First-principles data

tetragonal In2ZnRh2 (P4/mbm) by GGA-PBEsol → ΔEf -0.36 eV per atom
monoclinic Ge7SSe5Te (Cm), Cl_Se (site 4 of 5), site fraction 1/15 by r2SCAN meta-GGA → calculated energy of the lowest unoccupied state relative to the highest occupied state 0.000 eV
cubic Ir3Ba2O9 (I23), Sb_Ir, site fraction 1/6 by r2SCAN meta-GGA → DOS near EF (about ±0.4 eV) 0.448 states/eV per atom
tetragonal TlNa2PO4(100) surface (I-42m), film thickness 8.4 Å by r2SCAN+D3(BJ) → E_surf 0.75 J/m2
hexagonal SnTi4C2Se(11-20) surface (P-6m2), film thickness 8.0 Å by vdW-DF3-opt2 → DOS near EF (about ±0.2 eV) 0.546 states/eV per atom
Ta4Pt (I4/m), neutral Ta-on-Pt antisite, 25-atom cell, Ta-rich by HSE06 hybrid DFT (remark: doubtful: it includes the strain energy of another functional's geometry) → formation energy E_f -0.26 eV
tetragonal NiRh2Ta (P4/mmm), Vac_Ni^{×}, supercell of 32 atoms by optPBE-vdW → DOS near EF (about ±0.4 eV) 0.717 states/eV per atom
cubic Laves phase Ir2Sc by GGA-PBEsol → DOS near EF (about ±0.4 eV) 0.783 states/eV per atom
Ca3Sn (P63/m), neutral Sn vacancy, 24-atom cell by r2SCAN meta-GGA → DOS near EF (about ±0.4 eV) 0.622 states/eV per atom
trigonal MnTi2Ba3O9 (P-3m1) by HSE06 hybrid DFT → highest spin moment of any atom 2.906 Bohr magnetons
hexagonal HNiOCl(11-20) surface (P6_3mc), film thickness 5.0 Å by HISS → calculated electronic band gap 4.84 eV
tetragonal NiCoLaAs2(100) surface (I-4m2), film thickness 6.1 Å by GGA-PBEsol → E_surf 1.33 J/m2
LiBa4Ta3O12 (Im-3m), neutral Ta vacancy, 40-atom cell by r2SCAN meta-GGA → average outward relaxation of the first-neighbor shell around the defect 0.125 angstrom, largest displacement magnitude among host-lattice atoms 0.127 angstrom
rhombohedral Ba4N2FBr (R-3m), S_N, site fraction 1/8 by DFT-LDA (remark: doubtful) → net spin magnetic moment per cell 0.000 Bohr magnetons, highest spin moment of any atom 0.000 Bohr magnetons
orthorhombic CuSr2 (Pnma) by GGA-PBEsol (remark: without LO-TO splitting) → top zone-centre optical mode 177 cm-1
monoclinic AgRbO2(100) surface (C2/c), film thickness 9.8 Å by vdW-DF-C09 → ionization potential 4.90 eV
orthorhombic InSbSe3 (Cmc2_1) by PET-MAD-S 1.6+D3(BJ) (machine-learned potential) → mean atomic volume 26.5 A^3/atom
AgF3 (Im-3), O substituting for F, 1 in 24 by HSE06 hybrid DFT (remark: doubtful: it includes the strain energy of another functional's geometry) → substitution energy 3.43 eV
Y4Pd3Ge (Pmm2), neutral Ge vacancy, 32-atom cell by GGA-PBEsol → DOS near EF (about ±0.4 eV) 0.707 states/eV per atom
GaAl2PSb2 (Imm2) by evGW@r2SCAN → calculated electronic band gap 1.39 eV
Sc3CoCu2 (P4/mmm), (101) surface, 9.0 Å film by MS-B86bl → total magnetic moment per atom 0.06 μ_B/atom
tetragonal CrCuBaAs2 (I-4m2), Cr_As^{×}, relative to the pure elements, supercell of 25 atoms by PET-OMat-S (machine-learned potential) → formation energy E_f 3.69 eV
cubic AlRu2W(110) surface (Fm-3m), film thickness 6.4 Å by r2SCAN meta-GGA → calculated electronic band gap 0.00 eV
rhombohedral NbTa (R-3m) by HSE06 hybrid DFT → bulk modulus 200 GPa
tetragonal Fe4HfGe2 (P4_2/mnm) by PBEsol+DMFT → largest persistent d-electron local moment in the paramagnet 1.240 Bohr magnetons, largest instantaneous d-shell magnetic moment 2.108 Bohr magnetons, quasi-particle mass in units of the bare band mass 2.889
orthorhombic InCaSrN (Cmcm) by r2SCAN meta-GGA → mean atomic volume 24.4 A^3/atom
ScSiSe3, Tl_Si in a sheet, site fraction 1/8 by HSE06 hybrid DFT → calculated widest band gap in the vicinity of the Fermi level 1.036 eV, calculated energy of the lowest unoccupied state relative to the highest occupied state 1.036 eV, net spin magnetic moment per cell 1 Bohr magnetons, highest spin moment of any atom 0.166 Bohr magnetons
orthorhombic Bi2Te3 (bismuth telluride) (Pnma) by r2SCAN+D3(BJ) → calculated electronic band gap 0.77 eV [expt.: Bi2Te3 (rhombohedral tetradymite, R-3m): band gap 0.15 eV (spectroscopy)]
Ta2W2O11 (R-3m) by HSE06+D3(BJ) → calculated min. direct gap 4.295 eV
cubic CdCaRb2F6 (Fm-3m), In_Cd, site fraction 1/4 by DD-RSH-CAM → calculated widest band gap in the vicinity of the Fermi level 7.001 eV, calculated energy of the lowest unoccupied state relative to the highest occupied state 3.351 eV, net spin magnetic moment per cell 1 Bohr magnetons, highest spin moment of any atom 0.293 Bohr magnetons
hexagonal Zn4YMg (P6/mmm) by r2SCAN meta-GGA → a 4.318 angstrom, c-axis lattice parameter 6.750 angstrom
LiH2N, sheet by r2SCAN meta-GGA → ionization potential 4.61 eV